Calculated properties

| Formula | Space group | System | Theory | Remark | Result | experimental value |
|---|---|---|---|---|---|---|
| Sc3Rh7P4 | C2/m, #12 | neutral P vacancy (5-fold site), 28 atoms per supercell | r2SCAN+D3(BJ)-ATM | - | near-Fermi-level density of states (DOS, window half-width ≈ 0.4 eV) 0.464 states/eV per atom | - |
| PtNi2Cu3Al6 | Fmm2, #42 | substitutional Fe impurity at the Al site (next to 6 Al, 2 Cu, 4 Ni and 2 Pt), sublattice concentration 1/12 | HSE06 | - | near-Fermi-level density of states (DOS, window half-width ≈ 0.4 eV) 0.212 states/eV per atom; spin polarisation in the vicinity of the Fermi level -7.69 %; net magnetic moment of the simulation cell (spin only) 3.782 μ_B; largest atomic spin magnetic moment 3.408 μ_B | - |
| delta-Pd2Al3 | P-3m1 | Ag substituting for Pd, 8.33% Ag | r2SCAN | - | near-Fermi-level density of states (DOS, window half-width ≈ 0.4 eV) 0.221 states/eV per atom | - |
| In3Al3N2As4 | P3m1, #156 | - | LDA | - | near-Fermi-level density of states (DOS, window half-width ≈ 0.4 eV) 0.072 states/eV per atom | - |
| MoGa5 | C2/c, #15 | substitutional Sn impurity at the Ga site (10-fold site), sublattice concentration 1/30 | r2SCAN | - | near-Fermi-level density of states (DOS, window half-width ≈ 0.4 eV) 0.278 states/eV per atom | - |
| Zr2PtGa3 | P6_3/mmc, #194 | neutral Pt vacancy, 36 atoms per supercell | HSE06 | - | near-Fermi-level density of states (DOS, window half-width ≈ 0.4 eV) 0.611 states/eV per atom | - |
| GdPtAl4Ge2 | C2/m | - | r2SCAN | - | near-Fermi-level density of states (DOS, window half-width ≈ 0.4 eV) 0.190 states/eV per atom; spin polarisation in the vicinity of the Fermi level 8.53 %; largest atomic spin magnetic moment 7.093 μ_B | - |
| CoPt | P21/m | - | BEEF-vdW | - | near-Fermi-level density of states (DOS, window half-width ≈ 0.4 eV) 0.993 states/eV per atom; spin polarisation in the vicinity of the Fermi level -67.80 %; largest atomic spin magnetic moment 1.899 μ_B | CoPt (P4/mmm): ordered moment = 1.7 μB (powder, for Co, neutron diffraction) |
| Zr4TiMn7V4 | I4mm, #107 | - | PBEsol | - | near-Fermi-level density of states (DOS, window half-width ≈ 0.4 eV) 0.998 states/eV per atom; mixing energy relative to ZrTi2V and ZrMn2V in the P4/mmm structure 23.29 meV/atom | - |
| Ta3V3RhNi | R3, #146 | - | HSE12 | - | near-Fermi-level density of states (DOS, window half-width ≈ 0.4 eV) 0.545 states/eV per atom; mixing energy relative to V6RhNi and Ta6RhNi in the Pm-3 structure 14.16 meV/atom | - |
| LaZrNi2Ge2 | P-3m1 | neutral Ge vacancy, 24-atom cell | PBEsol | - | near-Fermi-level density of states (DOS, window half-width ≈ 0.4 eV) 0.670 states/eV per atom | - |
| La2Zn2Al3 | Cmcm, #63 | substitutional Y impurity at the La site (12-fold site), 25% Y doping | LDA | - | near-Fermi-level density of states (DOS, window half-width ≈ 0.4 eV) 0.568 states/eV per atom | - |
| L12 TiCo3 | Pm-3m | Nb substituting for Ti, 1 in 8 | PBEsol | - | near-Fermi-level density of states (DOS, window half-width ≈ 0.4 eV) 1.334 states/eV per atom; spin polarisation in the vicinity of the Fermi level -9.66 %; net magnetic moment of the simulation cell (spin only) 3.702 μ_B; largest atomic spin magnetic moment 0.212 μ_B | - |
| V5MnSi2 | P-4m2, #115 | neutral vanadium vacancy (site 2 of 2), 32 atoms per supercell | r2SCAN-L | doubtful: the average over energy may be far from the value at the Fermi level itself, and can even change the other way | near-Fermi-level density of states (DOS, window half-width ≈ 0.4 eV) 0.820 states/eV per atom | - |
| La3TiAl2O9 | Cmmm, #65 | neutral Al vacancy, 30 atoms per supercell | r2SCAN+D3(BJ)-ATM | - | near-Fermi-level density of states (DOS, window half-width ≈ 0.4 eV) 0.074 states/eV per atom; spin polarisation in the vicinity of the Fermi level -28.20 %; net magnetic moment of the simulation cell (spin only) 1 μ_B; largest atomic spin magnetic moment 0.578 μ_B | - |
| Ba2Ga7Sn | P-4m2 | neutral Ba vacancy, 30-atom cell | vdW-DF-cx | doubtful | near-Fermi-level density of states (DOS, window half-width ≈ 0.4 eV) 0.334 states/eV per atom | - |